Computed values

SevenNet-l3i5+D3(BJ) (machine-learned potential) run on HfZrTi2O8 [P-1] finished: atomic volume = 12 A^3/atom
revPBE run on Ni₂Al₅ [R-3m], (11-20) surface, film 4.2 angstroms in thickness (remark: doubtful) finished: D(E) averaged from about 0.2 eV below to about 0.2 eV above EF = 0.639 states/eV per atom
CHGNet 0.3.0 (machine-learned potential) run on CeFeSi [P4/nmm], (100) surface, film 8.0 angstroms in thickness finished: γ_surf = 0.9 J/m^2
DFT-PBEsol run on TiTaCoAl₃ [Amm2] finished: atomic volume = 15 A^3/atom
HSE06@PBE run on GaP finished: theoretical electronic band gap = 2.3 eV; vs measured: band gap 2.3 eV (p-type)
optB88-vdW run on TiSnSe₄ [Pmn2₁], freestanding sheet, 2L finished: vacuum work function = 6.0 eV
WC run on MoTe₂, substitutional As impurity at the Te site (AsTe) in a sheet, 12.5% As doping (remark: doubtful) finished: vacuum work function = 4.9 eV
PBE+D3(BJ) run on MoSTe [P6₃mc], substitutional Sb impurity at the Mo site (SbMo), on 1 of 8 sublattice sites finished: lattice constant a = 3.355 Å, c-axis lattice parameter = 12.87 Å, average distance from the dopant site to its 6 nearest neighbors = 2.815 Å, relative variation of the volume per atom = 3.513 %
HSE06@PBE run on GeSi₃ [R3m], (11-20) surface, H-terminated 7.8 Å slab finished: theoretical smallest direct gap = 1.829 eV
DFT (LDA) run on HfTaTe₄ [P-3m1] finished: D(E) averaged from about 0.4 eV below to about 0.4 eV above EF = 0.456 states/eV per atom
DFT-PBEsol run on CdInAlO₄ [Cm], neutral Cd monovacancy (VCd), (11-20) biaxial strain ε = -1.6% (indexed on the ordered crystal's axes), 28 atoms per cell, elemental reference states finished: E_form = 4.8 eV
DFT-PBEsol run on Nb₂C [P-3m1], (10-10) surface, film 5.4 angstroms in thickness finished: average nearest-neighbour interatomic distance = 2.115 Å, slab thickness between the outermost nuclei = 3.971 Å, closest atom–atom distance = 2.086 Å
DFT-PBE run on zinc blende BN, (110) surface, film 11.5 angstroms in thickness finished: electron affinity = 4.2 eV; vs measured: BN (cubic, F-43m): electron affinity -0.3 eV
LDA+U run on karrooite (MgTi₂O₅), (001) surface, film 10.0 angstroms in thickness finished: electron affinity = 3.6 eV
DFT-r2SCAN run on Al₆P₄AsSb [Cm], substitutional Se impurity at the P site (SeP) (site 2 of 4), on 1 of 12 sublattice sites (remark: doubtful: it includes the strain energy of another functional's geometry) finished: substitutional energy = 0.9 eV
DFT-HSE06 run on sulvanite-type Cu₃TaS₄ finished: theoretical largest Eg near the Fermi energy = 2.985 eV, theoretical electronic gap between occupied and empty levels = 2.985 eV; vs measured: optical gap 2.7 eV (at an unstated temperature, by optical absorption)
DFT-PBE run on WMo₂Ni₂ [C2/m], (100) surface, film 15.9 angstroms in thickness finished: γ_surf = 2.8 J/m^2
DFT-r2SCAN run on InTaS₂Se₂ [P2₁/c], (001) surface, film 6.3 angstroms in thickness finished: γ_surf = 0.2 J/m^2
DFT-PBE run on GeSi₂C₃ [P3m1], substitutional P impurity at the Si site (PSi) (3-fold site), on 1 of 8 sublattice sites finished: theoretical largest Eg near the Fermi energy = 0.714 eV, theoretical electronic gap between occupied and empty levels = 0.000 eV
DFT-PBE run on corundum-type In₂O₃, (0001) surface, film 7.3 angstroms in thickness finished: ionization potential = 6.8 eV; vs measured: In2O3 (Ia-3): ionisation energy 8.15 eV
PET-OMAD-S (machine-learned potential) run on Sn₃PbSe₄ [Pm-3m] finished: frequency of the highest optical mode at Γ in the computed cell = 100.9 1/cm, SnSe–PbSe mixing energy (Fm-3m endmembers as reference) = 3.383 meV atom⁻¹
DFT-r2SCAN run on SnSi4GeC4 [Cm] (remark: doubtful: it includes the strain energy of another functional's geometry) finished: heat of formation = 0.2 eV atom⁻¹
DFT-r2SCAN run on In₂Al₃Sb₂As₃ [Cm] finished: lattice constant a = 7.390 Å, b-axis lattice constant = 4.267 Å, c-axis lattice parameter = 17.65 Å
DFT-PBEsol run on FeCo₂ [Cmcm] finished: net magnetization = 1.8 Bohr magnetons per atom